How well do first-principles methods describe AgBiP2S6 (P-1)?

Volume: calculated: r²SCAN 23.07 Å³/atom; r²SCAN+D3 21.81 Å³/atom; PBE+D3 21.32 Å³/atom; rev-vdW-DF2 22 Å³/atom; r²SCAN+D4 22.06 Å³/atom; OFR2 22.12 Å³/atom; HSE06+D3 20.72 Å³/atom; LDA 20.7 Å³/atom; r²SCAN-L 22.96 Å³/atom; PBEsol 21.79 Å³/atom; SCAN 22.79 Å³/atom; revPBE+D3 20.37 Å³/atom; optB86b-vdW 21.9 Å³/atom; vdW-DF-cx 21.45 Å³/atom | expt.: 21.67 Å³/atom (293 K, diffraction)
Band gap: calculated: r²SCAN with spin-orbit coupling, on the r²SCAN+rVV10 structure 1.05 eV; vdW-DF2 1.10 eV; GW (G₀W₀@r²SCAN) 2.07 eV; r²SCAN+rVV10 1.36 eV; G₀W₀@PBE, on the r²SCAN+rVV10 structure 1.95 eV; r²SCAN 1.42 eV; CAM-B3LYP, on the r²SCAN+rVV10 structure 4.54 eV; HSE06 1.91 eV; an optimally tuned hybrid with spin-orbit coupling, on the r²SCAN+rVV10 structure 1.81 eV; LDA 0.99 eV; G₀W₀@r²SCAN, plus r²SCAN's shift by spin-orbit coupling, on the r²SCAN+rVV10 structure 1.74 eV; PBEsol 1.06 eV; r²SCAN+D4 1.38 eV; PBEsol with ACBN0's U's, on the r²SCAN+rVV10 structure 1.42 eV | expt.: 1.7 eV (powder, 295 K, diffuse reflectance)